Simulation summary

At the DFT-PBEsol level, SnGe2N4 in P21/m shows a bulk modulus of 160 GPa.
According to DFT (LDA), α-MoB has a density of states within about 0.4 eV of the Fermi level of 0.337 states/eV per atom.
At the DFT-PBEsol level, rhombohedral CsGeBr3 in R3m shows a lattice constant a of 7.753 Å and a lattice constant c of 9.596 Å. Experiment gives it a = 7.905, c = 9.976 Å (powder X-ray diffraction).
At the MACE-MPA-0 (machine-learned potential) level, SnGeO4 in P21/c shows a volume of 10.2 Å³/atom.